Calculated properties

## BaYCo4P4 [P4/mmm], neutral N interstitial, 40-atom cell
DFT-r2SCAN results
spin polarization near EF: 12.59 %
total spin magnetic moment of the cell: 10.1 μB
highest spin moment of any atom: 0.728 μB

## ZrTi4Co [P4/mmm]
SevenNet-l3i5 (machine-learned potential) results
average volume per atom: 17.3 Å³ per atom

## Hf2ZrIr9 [P4/mmm], Hf-site Na (Na_Hf), 1 in every 4 substituted
vdW-DF-C09 results
N(E) within ~0.4 eV of EF: 0.846 states/eV per atom

## Nb4O5 [P42/nmc], Nb-site Mg (Mg_Nb), 1 in every 16 substituted
DFT-r2SCAN results
cell parameter a: 6.651 Å
unit cell dimension c: 4.839 Å
avg. dopant–NN distance (5 neighbors): 2.096 Å
ΔV_atom/V_atom: 0.265 %

## SrSn2Se3 (10-10) surface [P-3m1], film 3.7 angstroms in thickness
DFT-PBEsol results
CBM depth below vacuum: 4.10 eV

## Sr2Cu3Al6 [P31m], neutral N in an interstitial position (N_i), 33-atom host supercell
DFT-r2SCAN results
largest atomic shift in the host crystal: 0.189 Å

## L12 TaCo3 [Pm-3m]
DFT-r2SCAN results
average volume per atom: 11.7 Å³ per atom
experimental value: volume = 12.36 Å³/atom (diffraction)

## ScZr4Se8 [R-3m]
EV93 results
N(E) within ~0.4 eV of EF: 0.433 states/eV per atom